DFT results

r2SCAN predicts that Rb2AcLaSe4 in P2/m, #10 has a calculated energy gap of 2.75 eV.
MS-PBEl predicts that HfNbAs in P4/nmm, #129 (remark: doubtful: it includes the strain energy of another functional's geometry) has an E_f of -0.76 eV/atom.
EAM (force field) gives Ta7Pt in I4/mmm (remark: without LO-TO splitting) a maximum zone-center phonon frequency (no LO-TO splitting) of 158 cm-1.
LDA gives CdAlPSe in R3m, #160 an average volume per atom of 23.0 Å^3/atom.
optB88-vdW gives Zr6NiGa2 in P-62m, #189 (at p = 4 GPa) a density of electronic states g(E) within roughly 0.2 eV on either side of the Fermi level of 1.098 states/eV per atom.
LDA gives Bi2Te3-type In2Te3 (+2.4% [0001] uniaxial strain) a density of electronic states g(E) within roughly 0.2 eV on either side of the Fermi level of 0.405 states/eV per atom, an energy relative to the unstrained structure of 2.097 meV/atom and an applied uniaxial stress (σ > 0 for tension) of 0.878 GPa.
optB88-vdW gives Ca2Rh3 in Immm (remark: doubtful: it includes the strain energy of another functional's geometry) an E_f of -0.41 eV/atom.
HSE06 gives ferroelectric NaNO2 a lattice constant a of 3.596 angstrom, a lattice parameter b of 5.400 angstrom, a cell length c of 5.566 angstrom, a mass per unit volume of 2.119 g/cm³ and a nearest-neighbor distance averaged over all atoms of 1.554 angstrom. As measured, it has a = 3.642, b = 5.375, c = 5.653 Å (diffraction, on the paper's own axes) and a density of 2.168 g/cm³ (body-centered orthorhombic).
r2SCAN+SOC predicts that PdZr2 in I4/mcm, #140 has a calculated energy gap of 0.00 eV.
r2SCAN gives β-Ga2O3 in C2/m, #12 (biaxially strained by -2% in the (001) plane) a distance from O to its farthest first-shell neighbor of 2.046 angstrom and a (001) out-of-plane strain of 1.373 %.
LDA predicts that PtNi in R-3m, #166 (biaxially strained by +1% in the (11-20) plane) has an average volume per atom of 12.9 Å^3/atom.
LDA predicts that La2PAs in R-3m has an average volume per atom of 27.0 Å^3/atom.